Calculated properties

ωB97X-D3(BJ) run on gaseous TaCl5(PMe3)⁺, doublet, cation of: pentachloro(trimethylphosphine)tantalum finished: Hirshfeld charge on Ta = 0.56 e, least positive chlorine partial atomic charge (Hirshfeld) = -0.10 e, highest Hirshfeld charge on any Cl atom = 0.02 e, Hirshfeld charge on the trimethylphosphine ligand = 0.81 e, spin population (Hirshfeld) of the tantalum atom = 0.05, lowest Hirshfeld atomic spin density among the Cl atoms = 0.01
r²SCAN+rVV10 run on Si(001)-2×1 surface without adsorbates, band of the bend of GeH bonded to three Si (2 modes per cell) at the reacting site after the step PH3(g) → PH2* + H* (at the two atoms of one dimer (bare Si and bare Ge)), 2.4 nm² supercell (remark: not checked against measurements; this method's intensities are noisy on Si and Ge, and weak ones by twofold or more; the product may have lower forms) finished: IR intensity per cell with the field normal to the surface = 0.1 km/mol
harmonic transition-state theory on optB88-vdW//rev-vdW-DF2 run on reaction Ni(Cp)* → Ni* + (Cp)* on Al/Ni-terminated NiAl(110) (remark: the same calculation in rev-vdW-DF2 missed its lab check on barriers) finished: log10 of the forward rate constant in s⁻¹ at 200 °C = -5.3, log10 of the forward rate constant in s⁻¹ at 300 °C = -2.2, log10 of the forward rate constant in s⁻¹ at 400 °C = 0.0, log10 of the backward rate constant in site⁻¹ s⁻¹ at 300 °C and unit coverages = 10.8
binary-encounter-Bethe (BEB) theory on Hartree-Fock orbitals with an ωB97M-V threshold run on gaseous NiOCl, name: chlorooxonickel (remark: not checked against measurements; its ionization threshold is unsure; Hartree-Fock's electronic state may differ from DFT's) finished: maximum total ionisation cross section by electron impact = 7.11 Å², electron energy at which the ionization cross section peaks = 84 eV
r2SCAN run on amorphous oxide with a metal composition of In:Ga:Zn = 2:1:1, Zn atom (bonded to 4 O; 1.97 Å from the defect) at an O vacancy (charge 0; the missing O was bonded to 1 In, 1 Ga and 1 Zn; nearest metals Ga at 1.5 Å, In at 1.7 Å, Zn at 2.0 Å, Ga at 3.1 Å and Zn at 3.5 Å) (remark: such values missed their lab check; a learned potential made the glass) finished: ⁶⁷Zn NMR quadrupolar coupling parameter C_Q = -21.0 MHz, electric-field-gradient (EFG) asymmetry η = 0.60
scalar-relativistic CCSD(T) run on pair of neutral Al and Si atoms in vacuum, lowest electronic state found, classical scattering, repulsive part of the potential, vs. center-of-mass energy (remark: not checked against measurements) finished: momentum-transfer cross section at 100 eV = 2.66 Å², momentum-transfer cross section at 300 eV = 1.42 Å², momentum-transfer cross section at 1000 eV = 0.644 Å², momentum-transfer cross section at 3000 eV = 0.253 Å²
r2SCAN run on wz-AlN with a cation-site Sc concentration of 50%, (0001) film, equibiaxial strain 0%, one SQS realization, cell contents Al24Sc24N48 (remark: the same calculation in r2SCAN+rVV10 missed its lab check) finished: kt² = 39.8 %
ωB97M-V//r²SCAN+rVV10 run on Mn(MeCp)(CO)3 adsorbed on α-cristobalite SiO2(101) with 4.9 single silanols per nm², coverage 0.61 per nm², intact (remark: the same calculation in r2SCAN+rVV10 missed its lab check) finished: energy of adsorption, negative when adsorption is favorable = -0.75 eV
HSE06 ΔSCF run on Al2O3 on cation-terminated In0.5Ga0.5As(001), O atom (bonded to 4 Al at 1.81 to 1.99 Å; 3.9 Å from the defect's centre; 3.2 Å into the amorphous Al2O3 from the interface) at an O vacancy (charge +2; 5.8 Å into the amorphous Al2O3 from the interface) in a stack (remark: atoms' shifts narrowly missed their lab check; one small model of the interface; the alloy is an ordered stand-in; atoms move off their sites) finished: core-level shift (CLS) of O 1s from its mean binding energy inside the pristine (defect-free) amorphous Al2O3 = 0.80 eV
rev-vdW-DF2 run on cyclo[C(CH2CH3)(SiI)CHCHCHCH]* on Ru/Si-terminated CsCl-type RuSi(110) finished: net adsorbate charge (Bader partitioning of the electron density) = -0.07 e, work function shift on adsorption at 1 adsorbate per 0.97 nm² = -0.65 eV, highest harmonic wavenumber of the adsorbate = 3088 cm-1
transition-state theory on ωB97M-V//PBE0-D3(BJ) run on gas-phase reaction Te(NHtBu)2 → Te(NH2)(NHtBu) + Me2C=CH2 (remark: not checked against measurements) finished: log10 of the high-pressure-limit rate constant in s⁻¹ at 200 °C = -18.1, log10 of the high-pressure-limit rate constant in s⁻¹ at 300 °C = -12.6, log10 of the high-pressure-limit rate constant in s⁻¹ at 400 °C = -8.7
r2SCAN run on niobium metal (Nb) (space group Im-3m, no. 229), pure shear stress on the (112) plane in the [-1-11] direction (remark: not checked against measurements; the structure may change to another form before the highest stress) finished: engineering shear strain γ at the ideal shear strength = 21 %
RPBE + transition-state theory with a kT/h prefactor run on Si₂O≡Si• centre near the interface of SiO2 on Si0.75Ge0.25(001) pseudomorphically strained to Si, 0.7 Å into the Si0.75Ge0.25 from interface 2, total charge 0, reaction: Si-H + HF → Si-F + H2 (remark: one path at one site in one model; an end point may not be fully relaxed; not checked against measurements) finished: log₁₀ of the forward reaction rate (s⁻¹) including zero-point energy at 125 °C = -0.8, log₁₀ of the forward reaction rate (s⁻¹) including zero-point energy at 400 °C = 5.0
r²SCAN+rVV10 with PBEsol's Born charges and ε∞ run on Pb-doped rutile TiO2 with 2 Pb replacing Ti and 2 O vacancies per 8 formula units, lowest-energy configuration found, relaxed at zero stress, space group Cm, ideal rutile axes a ≤ b, single domain, clamped, 0 K (remark: this method missed its lab check; the rutile cell is probably only metastable; the rutile cell is partly reconstructed; the cell is polar, so this may be a frozen ferroelectric's response; undoped rutile TiO2 comes out much too soft) finished: effective k value along b over ±1 MV/cm = 60.8, change in b-axis polarization from 0 to 1 MV/cm, for the stiffer sign of the field = 5.22 μC/cm2, stored energy density ∫E dP from 0 to 1 MV/cm along b, on the stiffer side of the P–E curve = 2.58 J/cm³, b-axis polarisation at 1 MV/cm relative to zero field (softer sense) = 5.36 μC/cm2, ESD at 1 MV/cm along b (softer bias polarity) = 2.70 J/cm³
r²SCAN+rVV10 run on Pt_5 cluster on monolayer WSe2, lowest-energy structure found, unreacted with the surface (remark: this method missed its lab check) finished: cluster binding energy per atom vs. separated adatoms on the surface (positive = bound) = 1.18 eV, reaction energy for cluster(N) → cluster(N−1) + isolated adatom, all adsorbed = 1.35 eV, energy per atom relative to the bulk metal = 2.26 eV, average binding energy per atom of the supported cluster, free-atom reference (positive = bound) = 3.85 eV, fragmentation energy into adsorbed clusters of 3 and 2 atoms = 3.02 eV
r2SCAN run on SnO2 (P42/mnm) with Ta on 3.12% of the Sn sites (8.6×10²⁰ cm⁻³), periodic array of neutral dopants, at the undoped r2SCAN lattice, no spin-orbit coupling (remark: not checked against measurements) finished: ratio of doped to pristine band group velocity at the Fermi level, with supercell folding corrected for = 0.97, fraction of spectral weight remaining in the unfolded band at the Fermi surface (FS) = 97 %, Ta contribution to the band at the Fermi level = 0.5 %, band weight on replaced host atom (undoped, at FS) = 1.7 %
CCSD(T)//PBE0-D3(BJ) run on gas-phase reaction RhCp(CO)(PEt3) → RhCp(PEt3) + CO (remark: not checked against measurements; a ground state's spin is unsure) finished: BDE at 298 K = 241.4 kJ mol⁻¹
PBE0-D3(BJ)//ωB97X-D3(BJ) run on gas-phase electron-impact dissociative ionization RhBr4 + e⁻ → Br⁺ + RhBr3 + 2e⁻ (remark: not checked against measurements; a ground state's spin is unsure) finished: 0 K thermochemical limit for the reaction = 13.54 eV
HSE06 run on Al7 In1 N8 (space group Cm, no. 8), Fe substituting for Al (Fe_Al), ordered-alloy cell, site 2a, N coordination number 4, mean interatomic distance to these N atoms 1.91 Å (remark: this method missed its lab check on levels) finished: luminescence band width at 300 K for capture of a hole by the defect with charge -1 = 0.58 eV
r²SCAN+rVV10 on rescaled r²SCAN geometries run on Ta2AlC (space group P63/mmc), H migration by the interstitial mechanism (remark: not checked against measurements) finished: classical (001) in-plane migration barrier (no ZPE) = 0.49 eV, activation energy for migration in the (001) plane including r2SCAN zero-point energy = 0.51 eV
HSE06 on r²SCAN geometries run on melt-quenched amorphous InGaZnO4 (quench rate 3 K/ps), O atom (bonded to 1 In and 2 Ga; 2.98 Å from the defect) at an O vacancy holding one H (charge -1; as H on metal; the missing O was bonded to 2 In, 1 Ga and 1 Zn; nearest metals In at 1.3 Å, In at 2.1 Å, Ga at 2.3 Å, Zn at 2.7 Å and Ga at 3.4 Å) (remark: such values missed their lab check; a learned potential made the glass; metals trap two of the electrons, and in HSE06 such forms are almost never as stable as charge +1) finished: oxygen-17 quadrupolar coupling C_Q = 4.02 MHz
HSE06 on r²SCAN geometries run on amorphous In-Ga-Zn oxide (In:Ga:Zn = 4:1:1), In atom (neighbours O at 2.14, 2.14, 2.16, 2.22 and 2.25 Å; nearest metal In at 3.16 Å; 7.15 Å from the defect) at an O vacancy holding one H (charge 0; as H on metal; the missing O was bonded to 3 In and 1 Zn; nearest metals Zn at 1.6 Å, In at 2.1 Å, In at 2.2 Å, In at 3.6 Å and In at 3.6 Å) (remark: not checked against measurements; a learned potential made the glass; this method's Ga and In couplings were 30 to 70% too small in two measured radicals; the isotropic part lacks core polarization; this form is never the stable one in HSE06) finished: isotropic part of the ¹¹⁵In hyperfine tensor = 37.8 MHz, principal ¹¹⁵In hyperfine coupling constant of least magnitude = 36.2 MHz, principal hyperfine parameter A_ii of ¹¹⁵In (second largest in magnitude) = 36.6 MHz, strongest principal hyperfine coupling to the indium-115 nucleus = 40.7 MHz
rev-vdW-DF2 run on Co(CH3NC(CH3)NCH2)* → Co* + CH3NC(CH3)NCH2* on Co(0001) (remark: this method puts whole depositions too far uphill) finished: reaction energy with each species adsorbed separately = 0.27 eV
r2SCAN run on Ca2Ni3Ge2 (space group Pmma), axes b < c < a finished: a-axis length = 8.974 Å, length of lattice vector b = 3.976 Å, lattice constant c = 6.989 Å; vs lab value: a = 9.097, b = 4.014, c = 7.019 Å (X-ray diffraction, on the paper's own axes)